{"compound": "intermetallic AlCu", "space_group": "No. 166", "method": "GGA-PBE", "lattice constant a [Å]": 2.789, "lattice constant c [Å]": 24.98, "density [g/cm³]": 5.361, "mean distance to the nearest neighbour [Å]": 2.566, "shortest distance between two atoms [Å]": 2.566, "lab value": "AlCu (body-centered orthorhombic): density 5.13 g/cm³"}
{"compound": "GaAlNP", "space_group": "No. 156", "system": "(0001) biaxial strain, ε∥ = +0.8%", "method": "GGA-PBE", "lattice constant a [Å]": 3.548, "lattice constant c [Å]": 11.66}
{"compound": "Si6Ge5Sn", "space_group": "No. 1", "system": "O substituting for Ge (O_Ge) (next to 3 Ge and 1 Si), 1/10 substitution", "method": "GGA-PBE", "lattice constant a [Å]": 3.991, "lattice constant b [Å]": 7.021, "lattice constant c [Å]": 10.38, "mean distance from the doped site to its 4 nearest neighbours [Å]": 2.527, "change in volume per atom [%]": -0.773}
{"compound": "calcium gallium nitride (CaGaN)", "space_group": "No. 129", "system": "O substituting for N (O_N), 1/8 substitution", "method": "GGA-PBEsol", "lattice constant a [Å]": 3.531, "lattice constant c [Å]": 7.421, "mean distance from the doped site to its nearest neighbour [Å]": 1.915, "change in volume per atom [%]": -0.660}
{"compound": "Sc2BiSbSe4Te2", "space_group": "No. 1", "system": "S substituting for Te (S_Te) (next to 2 Bi and 1 Sb), 1/6 substitution", "method": "PBE+D3(BJ)", "lattice constant a [Å]": 3.983, "lattice constant b [Å]": 6.899, "lattice constant c [Å]": 9.867, "mean distance from the doped site to its 3 nearest neighbours [Å]": 2.667, "change in volume per atom [%]": -1.038}
{"compound": "NbSiAs", "space_group": "No. 129", "system": "Ta substituting for Nb (Ta_Nb), 1/8 substitution", "method": "r²SCAN", "lattice constant a [Å]": 3.503, "lattice constant c [Å]": 7.910, "mean distance from the doped site to its 9 nearest neighbours [Å]": 2.694, "change in volume per atom [%]": -0.061}
{"compound": "CdI2-type GeI2", "space_group": "P-3m1", "method": "rev-vdW-DF2", "lattice constant a [Å]": 4.236, "lattice constant c [Å]": 6.870, "density [g/cm³]": 5.078, "mean distance to the nearest neighbour [Å]": 3.014, "mean spacing of the layers [Å]": 6.870, "lab value": "a = 4.245 Å (CdI2 type)"}
{"compound": "SnGeSi", "space_group": "No. 8", "method": "r²SCAN", "lattice constant a [Å]": 13.78, "lattice constant b [Å]": 4.160, "lattice constant c [Å]": 11.82, "density [g/cm³]": 4.761, "mean distance to the nearest neighbour [Å]": 2.468, "β of the conventional cell [°]": 115.4}
{"compound": "GaAlB3N5", "space_group": "R3m", "system": "Sn substituting for Al, 1 in 4", "method": "GGA-PBEsol", "lattice constant a [Å]": 2.813, "lattice constant c [Å]": 35.20, "mean distance from the doped site to its 4 nearest neighbours [Å]": 2.008, "change in volume per atom [%]": 2.770}
{"compound": "Ga2AlAsSb2", "space_group": "No. 22", "method": "r²SCAN", "lattice constant a [Å]": 3.099, "lattice constant b [Å]": 7.513, "lattice constant c [Å]": 22.60, "density [g/cm³]": 6.120, "mean distance to the nearest neighbour [Å]": 2.710, "mean distance from Ga to its 6 nearest neighbours [Å]": 2.880}
{"compound": "tantalum oxide (Ta2O5)", "space_group": "No. 10", "method": "GGA-PBE", "lattice constant a [Å]": 3.871, "lattice constant b [Å]": 3.891, "lattice constant c [Å]": 6.853}
{"compound": "InAlPSb", "space_group": "No. 160", "method": "GGA-PBEsol", "lattice constant a [Å]": 4.212, "lattice constant c [Å]": 21.07, "density [g/cm³]": 4.534, "mean distance to the nearest neighbour [Å]": 2.553, "shortest distance between two atoms [Å]": 2.509}
{"compound": "Cu2Al3", "space_group": "P-3m1", "system": "Sn substituting for Al (11-fold site), 11.1% Sn", "method": "GGA-PBE", "lattice constant a [Å]": 4.190, "lattice constant c [Å]": 5.201, "mean distance from the doped site to its 11 nearest neighbours [Å]": 2.885, "change in volume per atom [%]": 4.981}
{"compound": "manganese phosphide (MnP)", "space_group": "No. 62", "method": "DFT-LDA", "lattice constant a [Å]": 5.221, "lattice constant b [Å]": 2.888, "lattice constant c [Å]": 5.786, "density [g/cm³]": 6.541, "mean distance to the nearest neighbour [Å]": 2.225, "shortest distance between two atoms [Å]": 2.225, "lab value": "a = 5.251, b = 3.167, c = 5.91 Å (single crystal, 298 K, single-crystal X-ray diffraction, on the paper's own axes), density 5.71 g/cm³"}
{"compound": "Zn2STe", "space_group": "P3m1", "method": "GGA-PBEsol", "lattice constant a [Å]": 4.041, "lattice constant c [Å]": 19.86}
{"compound": "In2NAs", "space_group": "No. 160", "method": "GGA-PBEsol", "lattice constant a [Å]": 3.858, "lattice constant c [Å]": 19.77}
{"compound": "pyrochlore Cd2Ta2O7", "system": "Tl substituting for Cd (Tl_Cd), 1/8 substitution", "method": "GGA-PBEsol", "lattice constant a [Å]": 10.42, "mean distance from the doped site to its 2 nearest neighbours [Å]": 2.397, "change in volume per atom [%]": 0.861}
{"compound": "sodium bismuth tin oxide (NaBiSn2O6)", "space_group": "No. 146", "system": "Sb substituting for Sn (Sb_Sn) (site 2 of 2), 1/6 substitution", "method": "GGA-PBEsol", "lattice constant a [Å]": 5.687, "lattice constant c [Å]": 14.16, "mean distance from the doped site to its 6 nearest neighbours [Å]": 2.072, "change in volume per atom [%]": 1.602}
{"compound": "intermetallic Mg2AuZnSn2", "space_group": "No. 160", "method": "GGA-PBEsol", "lattice constant a [Å]": 4.507, "lattice constant c [Å]": 22.22}
{"compound": "K2CdSe2O6", "space_group": "No. 166", "system": "Bi substituting for Se (Bi_Se), 1/8 substitution", "method": "r²SCAN", "lattice constant a [Å]": 5.782, "lattice constant c [Å]": 18.92, "mean distance from the doped site to its 3 nearest neighbours [Å]": 2.003, "change in volume per atom [%]": 2.535}
{"compound": "Pb4C3Ge", "space_group": "No. 156", "method": "GGA-PBE", "lattice constant a [Å]": 3.918, "lattice constant c [Å]": 13.44, "density [g/cm³]": 8.712, "mean distance to the nearest neighbour [Å]": 2.384, "shortest distance between two atoms [Å]": 2.316}
{"compound": "CrAl3O6", "space_group": "R3", "system": "Cd substituting for Al (site 2 of 3), 1 in 12", "method": "GGA-PBE", "lattice constant a [Å]": 4.915, "lattice constant c [Å]": 13.39, "mean distance from the doped site to its 6 nearest neighbours [Å]": 2.234, "change in volume per atom [%]": 3.052}
{"compound": "fluorite CaF2", "system": "Y substituting for Ca (Y_Ca), 1/8 substitution", "method": "GGA-PBE", "lattice constant a [Å]": 5.540, "mean distance from the doped site to its 8 nearest neighbours [Å]": 2.358, "change in volume per atom [%]": 1.669}
{"compound": "MgCd2S3", "space_group": "P63mc", "method": "r²SCAN", "lattice constant a [Å]": 4.117, "lattice constant c [Å]": 20.03}